compound; symmetry; case; method; result; lab value
C2 Cu1 Fe1 O6; R3̄; -2.25% isotropic strain within the (0001) plane; PBE; "unit cell dimension a 4.608 angstrom; cell length c 15.71 angstrom; density ρ 4.128 g/cm^3; mean distance to the closest neighbouring atom 1.459 angstrom; shortest Fe–neighbor distance in the first coordination shell 2.071 angstrom; distance from Fe to its farthest first-shell neighbor 2.071 angstrom"; -
Mo1 O6 W1; -; freestanding sheet; PBE; "unit cell dimension a 3.724 angstrom; unit-cell parameter b 3.852 angstrom; mean distance to the closest neighbouring atom 1.786 angstrom; thickness d from the bottommost to the topmost atom 6.439 angstrom; shortest O–neighbor distance in the first coordination shell 1.679 angstrom; distance from O to its farthest first-shell neighbor 2.042 angstrom"; -
B1 Cr4 Os2; Fd3̄m; -; PBE; unit cell dimension a 11.08 angstrom; -
Au1 I1 Te2; Pmma; +2.4% isotropic strain within the (001) plane; r2SCAN; "unit cell dimension a 13.30 angstrom; unit-cell parameter b 4.192 angstrom; cell length c 4.705 angstrom; density ρ 7.332 g/cm^3; mean distance to the closest neighbouring atom 2.925 angstrom; shortest I–neighbor distance in the first coordination shell 3.500 angstrom"; Au1 I1 Te2 (Pmma): a = 12.579, b = 4.056, c = 4.741 Å (diffraction, on the paper's own axes)
Pb4 S3 Se1; R3̄m; -; PBEsol; "unit cell dimension a 4.209 angstrom; cell length c 41.24 angstrom; density ρ 7.906 g/cm^3; mean distance to the closest neighbouring atom 2.966 angstrom"; -
Hf1 S2 Sn1 Te2; P3m1; -0.5% isotropic strain within the (0001) plane; PBE+D3(BJ); "unit cell dimension a 3.774 angstrom; cell length c 12.73 angstrom; density ρ 6.523 g/cm^3; mean distance to the closest neighbouring atom 2.687 angstrom; shortest Hf–neighbor distance in the first coordination shell 2.536 angstrom; distance from Hf to its farthest first-shell neighbor 2.536 angstrom"; -
MoSi2-type Hf₂Cu; -; +1.6% isotropic strain within the (001) plane; r2SCAN; "unit cell dimension a 3.211 angstrom; cell length c 10.95 angstrom; density ρ 12.38 g/cm^3; mean distance to the closest neighbouring atom 2.840 angstrom; shortest Cu–neighbor distance in the first coordination shell 2.840 angstrom; distance from Cu to its farthest first-shell neighbor 3.211 angstrom"; unstrained Hf2Cu (C11b, I4/mmm): a = 3.164, c = 11.153 Å
Ag2 Cu1 Sn1; P2₁/m; -1.5% isotropic strain within the (010) plane; r2SCAN; "unit cell dimension a 4.836 angstrom; unit-cell parameter b 4.643 angstrom; cell length c 6.092 angstrom; density ρ 9.662 g/cm^3; mean distance to the closest neighbouring atom 2.743 angstrom; shortest Sn–neighbor distance in the first coordination shell 2.682 angstrom"; -
Ca3 F8 Sr1; Pm3̄m; uniaxial strain ε = +3% along [111]; PBEsol; "unit cell dimension a 5.537 angstrom; density ρ 3.524 g/cm^3; mean distance to the closest neighbouring atom 2.366 angstrom; shortest F–neighbor distance in the first coordination shell 2.357 angstrom; distance from F to its farthest first-shell neighbor 2.850 angstrom; mean transverse strain ε_trans -0.949 %"; -
Mo1 Nb1 S4; P3̄m1; -; r²SCAN+D3(BJ); "unit cell dimension a 3.250 angstrom; cell length c 24.43 angstrom; density ρ 4.714 g/cm^3; mean distance to the closest neighbouring atom 2.435 angstrom; shortest S–neighbor distance in the first coordination shell 2.418 angstrom; distance from S to its farthest first-shell neighbor 2.453 angstrom"; -
Nb3 S4; P6₃/m; -; PBE; "unit cell dimension a 9.631 angstrom; cell length c 3.389 angstrom; density ρ 4.965 g/cm^3; mean distance to the closest neighbouring atom 2.482 angstrom"; a = 9.583, c = 3.376 Å (hexagonal)
Ta3Nb4N7; I4/mmm; -3% biaxial strain in the (001) plane; PBE; "unit cell dimension a 3.016 angstrom; cell length c 32.26 angstrom; density ρ 11.46 g/cm^3; mean distance to the closest neighbouring atom 2.152 angstrom; shortest Nb–neighbor distance in the first coordination shell 2.153 angstrom; distance from Nb to its farthest first-shell neighbor 2.472 angstrom"; -
filled skutterudite LaFe₄Sb₁₂; -; +2.25% isotropic strain within the (111) plane; PBEsol; "unit cell dimension a 9.145 angstrom; density ρ 7.926 g/cm^3; mean distance to the closest neighbouring atom 2.581 angstrom; shortest Fe–neighbor distance in the first coordination shell 2.525 angstrom; distance from Fe to its farthest first-shell neighbor 2.551 angstrom; out-of-plane strain ε⊥ for the (111) orientation -1.735 %"; unstrained LaFe4Sb12 (filled skutterudite, Im-3): a = 9.139 Å
Ca4 O8 Pb1 Sn1; P2/m; -2% isotropic strain within the (100) plane; r2SCAN; "unit cell dimension a 5.879 angstrom; unit-cell parameter b 3.266 angstrom; cell length c 9.576 angstrom; density ρ 5.546 g/cm^3; mean distance to the closest neighbouring atom 2.180 angstrom; shortest O–neighbor distance in the first coordination shell 2.021 angstrom"; -
Pd1 Pt1 Si2; Pmn2₁; -; PBE; "unit cell dimension a 3.580 angstrom; unit-cell parameter b 5.620 angstrom; cell length c 6.049 angstrom; density ρ 9.761 g/cm^3; mean distance to the closest neighbouring atom 2.443 angstrom"; -
bixbyite In₂O₃; -; -; r2SCAN; "unit cell dimension a 10.16 angstrom; density ρ 7.037 g/cm^3; mean distance to the closest neighbouring atom 2.141 angstrom; minimum In–neighbor distance d_min 2.136 angstrom"; a = 10.14 Å (cubic), density 7.18 g/cm³ (cubic, 298 K)